tetragonal PdPtSi (space group P4/nmm, tetragonal)
functional: PET-OMAD-S (machine-learned potential)
lowest zone-center optical phonon frequency (negative if imaginary): 35.88 cm⁻¹

hexagonal Al3Cu2Y (space group P6/mmm, hexagonal)
functional: PET-OMat-S (machine-learned potential)
remark: without LO-TO splitting
top zone-centre optical mode: 437 cm⁻¹

monoclinic Sc2MgSe2Te2 (space group C2, monoclinic)
functional: GGA-PBEsol
remark: without LO-TO splitting
top zone-centre optical mode: 284 cm⁻¹

Mg3CrO6 (space group R3)
functional: optB88-vdW
formation energy from the elements: -2.6 eV atom⁻¹

monoclinic C3H3IN2O3 (space group P21/m, monoclinic), at 3 GPa
functional: HSE06+D3(BJ)
remark: without LO-TO splitting
top zone-centre optical mode: 3247 cm⁻¹

BaZrPbO5 (space group C2/c), +1% biaxial strain in the (100) plane, other dimensions held
functional: HSE
theoretical band gap E_g: 2.7 eV

rhombohedral ZrHf2N2 (space group R3m, rhombohedral), at 2.5 GPa
functional: r2SCAN-L
cell volume per atom: 14 Å³ per atom

monoclinic Ga5InAl2As7Sb (space group Pm, monoclinic), -0.5% uniaxial strain along [001]
functional: r²SCAN
cell volume per atom: 24 Å³ per atom

rhombohedral GdKSSe (space group R3m, rhombohedral), on the lattice of KLaSSe
functional: GGA-PBEsol
net magnetization: 1.8 μB per atom

tetragonal Ni2PdLa3 (space group P4/mmm, tetragonal)
functional: MACE-MPA-0 (machine-learned potential)
bulk modulus B: 58 GPa

VAu (space group P4/mmm)
functional: vdW-DF-cx
net magnetization: 0.0 μB per atom

tetragonal GaInAg2S4 (space group I-42m, tetragonal)
functional: GGA-PBEsol
strong-absorption edge at α = 10 × 10⁴ cm⁻¹: 1.918 eV
R(589 nm): 24.37 %
optical constant n at 589 nm: 2.845
optical extinction coefficient at a wavelength of 589 nm: 0.514
optical constant n at 193 nm: 2.259
optical extinction coefficient at a wavelength of 193 nm: 1.819

Zn2Pd3Pt3 (space group Pmmm)
functional: SevenNet-0 (machine-learned potential)
lowest zone-center optical phonon frequency (negative if imaginary): 67.54 cm⁻¹

cubic VS2 (space group Pa-3, cubic), spins parallel
functional: PBEsol+U+SOC
maximum site-projected spin moment: 2.539 Bohr magnetons
largest magnitude of the atomic orbital moment μ_L: 0.031 Bohr magnetons

Zr6AgSn (space group Pm-3)
functional: LDA
theoretical band gap E_g: 0.0 eV

In8Al2P8BiSb (space group Pm)
functional: MS2
remark: doubtful: it includes the strain energy of another functional's geometry
formation energy from the elements: -0.2 eV atom⁻¹

rhombohedral TiLa2MgO6 (space group R-3, rhombohedral)
functional: TM
directional harmonic mean hole mass ⟨1/m_h*⟩⁻¹: 1.074 m_e

cubic CoCa3O (space group Pm-3m, cubic), spins parallel
functional: HISS
net magnetization: 0.2 μB per atom

monoclinic Fe3MnB4 (space group C2/c, monoclinic)
functional: r²SCAN
D_calc: 6.751 g cm⁻³
mean nearest-neighbour (NN) spacing: 1.967 Å
a-axis lattice constant: 5.854 Å
length of lattice vector b: 15.23 Å
c: 4.141 Å
cell angle beta (conventional cell): 134.9 degrees

hexagonal CoRuTa (space group P63/mmc, hexagonal)
functional: LDA
formation energy from the elements: -0.3 eV atom⁻¹

Na2YScTe4 (space group P2/m)
functional: GGA-PBEsol
remark: doubtful
electron effective mass: 0.52 m_e

orthorhombic Al4CuNiRh2 (space group Amm2, orthorhombic)
functional: AM05
remark: doubtful: it includes the strain energy of another functional's geometry
formation energy from the elements: -0.8 eV atom⁻¹

orthorhombic NbAg3P2Cl2 (space group Fmm2, orthorhombic)
functional: r2SCAN+rVV10
formation energy from the elements: -0.3 eV atom⁻¹

monoclinic SnCs2BrCl3I2 (space group Cm, monoclinic)
functional: PET-OMat-S (machine-learned potential)
formation energy from the elements: -1.4 eV atom⁻¹

TlPbIBr2 (space group Cmc21), on the lattice of CsPbIBr2
functional: r²SCAN
remark: doubtful
directional harmonic mean hole mass ⟨1/m_h*⟩⁻¹: 1.005 m_e

Ta3Ni (space group Pm-3n), on the lattice of Ta3Ru
functional: GGA-PBEsol
remark: doubtful: the average over energy may be far from the value at the Fermi level itself, and can even change the other way
density of states within about 0.2 eV of the Fermi energy: 1.011 states/eV per atom

tetragonal CdTl2SiS4 (space group I-42m, tetragonal)
functional: GGA-PBEsol
bulk modulus B: 35 GPa

monoclinic BiCaSe2Br (space group C2/m, monoclinic), -0.75% biaxial strain in the (001) plane
functional: GGA-PBEsol
theoretical band gap E_g: 1.6 eV

β-InSe, +2% biaxial strain in the (0001) plane
functional: r2SCAN+D3(BJ)
remark: without LO-TO splitting
top zone-centre optical mode: 221 cm⁻¹
expt.: unstrained InSe (P63/mmc): highest zone-centre phonon 227 cm⁻¹ (micro-Raman at room temperature)

Y6NiGe2 (space group P-62m), +2% biaxial strain in the (10-10) plane
functional: HISS
theoretical band gap E_g: 0.0 eV

orthorhombic PtCa2O4 (space group Cmmm, orthorhombic), at 12 GPa
functional: HSE
remark: doubtful
directional harmonic mean hole mass ⟨1/m_h*⟩⁻¹: 1.566 m_e

tetragonal Cu6MnTa (space group P4/mmm, tetragonal)
functional: r²SCAN
formation energy from the elements: 0.1 eV atom⁻¹